compound; space group; case; method; result; experimental value
ZnBeS2; I-42d; carriers: both; PBEsol, with HSE06's band energies; "hole momentum relaxation time 29 fs; magnitude of the Seebeck coefficient at a hole concentration of 10¹⁸ cm⁻³ in that model 500 uV/K; acoustic scattering fraction of the p-type resistivity ρ_ac/ρ (nearest 5%) 10 %; density of states effective mass m*_d of holes from HSE06 bands 1.19 m₀; ambipolar mobility μ_a 90 cm²/(V s)"; -
YSc2Se3; P-3m1; -; PBEsol with the coupling to phonons; linear specific heat coefficient 14.59 mJ/(mol K²); -
tantalum vanadium oxide (TaVO₄); P4̄2₁m, no. 113; -; r2SCAN+U; ΔH_f -2.96 eV atom⁻¹; -
titanium tantalum nitride (Ti₃TaN₄); Pm3̄m, no. 221; -; r2SCAN; net magnetic moment μ 0.00 μB/atom; -
tungsten nickel boride (WNiB₂); Pmma, no. 51; (001) surface plane, without spin polarization; r2SCAN; surface energy γ 2.02 J/m2; -
CsRbK₂Pd₂P₄(010); Amm2, no. 38; -; r2SCAN+rVV10; surface energy γ 0.50 J/m2; -
niobium tungsten silicide (NbWSi₄); P4/mmm, no. 123; -; Meep, on r2SCAN; "ER of the wire-grid polarizer (WGP) at 365 nm 62.5 dB; 365 nm transmittance as a wire-grid polarizer 58 %"; -
K4Ba3Bi7O21; P4/mmm; -; r2SCAN+rVV10; "density ρ 7.33 g/cm³; E_hull (compound itself excluded from the hull) -4 meV per atom; crystal binding energy relative to isolated atoms 4.20 eV atom⁻¹; density of states at the Fermi level 0.07 per eV per atom"; -
bismuth cadmium oxide (BiCdO₃); R3, no. 146; -; r2SCAN; cell volume per atom 14.4 Å^3/atom; -
Cu(BF₄)F; P2₁/c, no. 14; -; r2SCAN+U+rVV10; "shear modulus μ 15 GPa; elastic modulus 36 GPa"; -
NaInSb3As; Pnma; temperature: 300, bands: hse06, carriers: electrons, doping: 19; r2SCAN's bands fitted to HSE06's (with spin-orbit coupling); HSE06 band gap of the underlying bands, including spin–orbit coupling 0.67 eV; -
silver indium phosphide (Ag₁₀In₆P₇); P4̄m2, no. 115; (100) surface plane; r2SCAN; surface energy γ 0.76 J/m2; -
PbHfSiO₅; P1̄, no. 2; temperature: 300; r2SCAN; lattice thermal conductivity along the c axis at room temperature (BTE, r2SCAN) 2.30 W m⁻¹ K⁻¹; -
BeO; F-43m; -; r2SCAN; "density ρ 3.04 g/cm³; E_hull (compound itself excluded from the hull) 7 meV per atom; crystal binding energy relative to isolated atoms 6.29 eV atom⁻¹"; "BeO (P63mc): cohesive energy = 1172 kJ/mol (heats of formation); BeO (alpha, P63mc): density = 3.03 g/cm³ (300 K)"
lithium palladium hydride (LiPd₃H₄); Pbam, no. 55; -; linear response in r2SCAN; electron-phonon coupling constant λ 0.94; -
Be₆SiO₈; I4̄2m, no. 121; temperature: 300; r2SCAN; lattice thermal conductivity along the c axis at room temperature (BTE, r2SCAN) 96.24 W m⁻¹ K⁻¹; -
calcium manganese oxide (CaMnO₃); Pnma, no. 62; -; r2SCAN+U; cell volume per atom 10.3 Å^3/atom; -
lanthanum boride (LaB); Cmcm, no. 63; -; r2SCAN+rVV10; K_0 50 GPa; -
NaSr₂Zr₂TaN₆; C2/m, no. 12; temperature: 300, bands: hse06, carriers: electrons, doping: 19; AMSET without the carriers' screening of phonons (r2SCAN's bands fitted to HSE06's, with spin-orbit coupling); "μ_n at room temperature from AMSET 145 cm²/(V s); AMSET electron mobility along the second-best axis at room temperature 190 cm²/(V s); relative contribution of polar optical phonons to electron scattering in the pure crystal at room temperature 98 %; inverse electron lifetime due to polar phonons in the impurity-free crystal at room temperature 32.5 per ps; μ_e (n = 10¹⁹ cm⁻³, 300 K, AMSET) 90 cm²/(V s); n-type electrical conductivity from AMSET at a carrier density of 10¹⁹ cm⁻³ and T = 300 K 144 S/cm"; -
neodymium chromium beryllium boride (NdCrBeB₃); Cmmm, no. 65; (201) surface plane; r2SCAN; work function Φ 3.80 eV; -
KNbMo₂Si₆N₁₂; P6₃/mcm, no. 193; -; r2SCAN; ΔH_f -1.16 eV atom⁻¹; -
Fe₃GePo₂(0001); P6₃/mmc, no. 194; without spin polarization; r2SCAN; surface energy γ 0.09 J/m2; -
rubidium niobium oxide (RbNbO₃); Fd3̄m, no. 227; -; r2SCAN; net magnetic moment μ 0.00 μB/atom; -
Sc2TcAg; Fm-3m; -; r2SCAN; cell volume per atom 18.0 Å^3/atom; -
Ge₃TeSe₂; P3m1, no. 156; temperature: 600, bands: hse06, carriers: electrons, doping: 19; perturbation theory (r2SCAN); high-frequency dielectric constant used as input to AMSET 28.7; -
CuSeO₃; Pbca, no. 61; -; r2SCAN+U; "shear modulus μ 33 GPa; elastic modulus 84 GPa"; -
indium titanium oxide (In₂TiO₅); Pnma, no. 62; -; r2SCANh, of the electrons alone, at long wavelengths; "birefringence 0.120; RI 2.159"; -
magnesium aluminum sulfide (MgAl₂S₄); Cmcm, no. 63; -; HSE06; calculated minimum direct band gap 4.10 eV; MgAl2S4 (Pnma): band gap = 4.33 eV (single crystal, 13 K, optical absorption)
SiP₃H; R3, no. 146; -; TASK; calculated energy difference ΔE_g between the smallest direct and fundamental band gaps in TASK 0.51 eV; -
RbHgZnF6; F-43m; -; r2SCAN; "√⟨v_F²⟩ 4.04 10⁵ m/s; plasma frequency ω_p along a 2.76 eV; b-axis plasma energy ħω_p 2.76 eV; ω_p (E ∥ c) 2.76 eV"; -
strontium tin telluride (SrSn₄Te₅); I4, no. 79; temperature: 300; derived from AMSET without the carriers' screening of phonons (r2SCAN's bands fitted to HSE06's, with spin-orbit coupling), and from the phonons' Boltzmann equation (r2SCAN+rVV10); peak p-type ZT at 600 K with the lattice thermal conductivity scaled from 300 K 1.80; -
Cu₃AlTe₂I₂; P4̄m2, no. 115; -; r2SCAN; "density ρ 5.50 g/cm³; E_hull (compound itself excluded from the hull) 60 meV per atom; crystal binding energy relative to isolated atoms 3.10 eV atom⁻¹"; -